Computed values

Calculations on YSi2 (space group P6/mmm) with r2SCAN yield a volume of 19.1 Å³/atom. Experimentally, it has a volume of 17.53 Å³/atom (diffraction).
With HSEsol, we obtain for hcp Co (space group P63/mmc) a volume of 10.5 Å³/atom. Experiment gives Co (P63/mmc) a volume of 11.07 Å³/atom (diffraction).
With LAK, we obtain for Cs2ZnGe3Se8 (space group P2_12_12_1) a volume of 32.5 Å³/atom. Experimentally, it has a volume of 30.14 Å³/atom (293 K, diffraction).
Calculations on orthorhombic calcium tin oxide with vdW-DF3-opt2 yield a volume of 12.5 Å³/atom. Measurements on it find a volume of 12.42 Å³/atom (diffraction).
With MS2, we obtain for NaCl-type barium monoxide a volume of 21.1 Å³/atom.
Calculations on tetragonal scheelite BiVO4 (space group I41/a) with vdW-DF3-opt2 yield a volume of 12.8 Å³/atom. Measurements on BiVO4 (Pbcn) find a volume of 13.44 Å³/atom (diffraction).
With PBE, we obtain for Na2CdGe2Se6 (space group Cc) a volume of 29.1 Å³/atom. Measurements on it find a volume of 27.11 Å³/atom (296 K, diffraction).
Calculations on barium copper sulfur fluoride (space group P4/nmm) with BLYP yield a volume of 20.6 Å³/atom.
Calculations on copper aluminate spinel with HSE06+D3 yield a volume of 9.2 Å³/atom. Experiment gives it a volume of 9.33 Å³/atom (diffraction).
With PBE, we obtain for B20 cobalt monosilicide (space group P2_13) a volume of 10.9 Å³/atom.
With MS2, we obtain for enargite-type copper thiophosphate a volume of 17.1 Å³/atom. In experiments on it, the volume is 17.52 Å³/atom (diffraction).
With r²SCAN+D4, we obtain for Ruddlesden-Popper strontium orthotitanate (space group I4/mmm) a volume of 13.5 Å³/atom. Experimentally, Sr2TiO4 (I4/mmm) has a volume of 13.58 Å³/atom (diffraction).
With vdW-DF-cx, we obtain for C15 LuRh2 (space group Fd-3m) a volume of 16.8 Å³/atom. When it is measured, the volume is 16.58 Å³/atom (diffraction).
Calculations on CASN (space group Cc) with r2SCAN yield a volume of 11.7 Å³/atom.
Calculations on scheelite-type hafnium germanate with revPBE yield a volume of 10.8 Å³/atom. Experiment gives it a volume of 10.34 Å³/atom (diffraction).
With r²SCANh, we obtain for lanthanum zirconate pyrochlore a volume of 14.3 Å³/atom. As measured, it has a volume of 14.26 Å³/atom (diffraction).